Calculated properties

Measurements on MnGa4 (Im-3m) find a band gap of 0 eV (a metal, no gap).
Task: estimate the DFT-r2SCAN result for cubic MnGa₄ [No. 229].
Answer: theoretical E_g 0.00 eV

Task: estimate the DFT-r2SCAN result for YNiP2 [I-4m2].
Answer: theoretical E_g 0.00 eV

Task: estimate the DFT-r2SCAN result for cubic Ba₂AgReO₆ [No. 225].
Answer: theoretical E_g 1.16 eV

Q: What does DFT-HSE06 give for tetragonal ordered Sn₀.₅Si₀.₅O₂ [No. 141]?
A: The theoretical E_g is 4.33 eV.

Q: What does DFT-r2SCAN give for orthorhombic Y₂IrSi [No. 38]?
A: The theoretical E_g is 0.00 eV.

Q: What does DFT-r2SCAN give for tetragonal Mn₄AlSb₄ [No. 87]?
A: The theoretical E_g is 0.00 eV.

Task: estimate the DFT-r2SCAN result for tetragonal NiRhPt₂ [No. 123].
Answer: theoretical E_g 0.00 eV

In experiments on Pd4Se (P-421c), the band gap is 0 eV (a metal, no gap).
Task: estimate the DFT-r2SCAN result for tetragonal Pd₄Se [No. 114].
Answer: theoretical E_g 0.00 eV